First-principles data

Task: estimate the DFT-PBEsol result for NaInRe2O8 (I-4).
Answer: Hill shear modulus 5.47 GPa, VRH-averaged elastic modulus E 15.18 GPa, second-order elastic constant C<sub>11</sub> 35.23 GPa, second-order elastic constant C<sub>12</sub> 15.29 GPa and second-order elastic constant C<sub>13</sub> 16.35 GPa

Task: estimate the GFN1-xTB (tight binding) result for GaAl5As6 (Pmm2).
Answer: volume 22.1 Å³/atom

Q: What does PBE+D3(BJ) give for TiSn<sub>3</sub>Se<sub>8</sub> (No. 164)?
A: The volume is 24.4 Å³/atom.

Q: What does PBE0@PBE give for α-Si<sub>3</sub>N<sub>4</sub> (+2.4% biaxial strain in the (0001) plane, other dimensions held)?
A: The theoretical smallest valence-to-conduction band gap at the same k-point is 6.566 eV.
Experiment gives unstrained Si3N4 (P31c) an optical gap of 5.6 eV (powder, diffuse reflectance edge).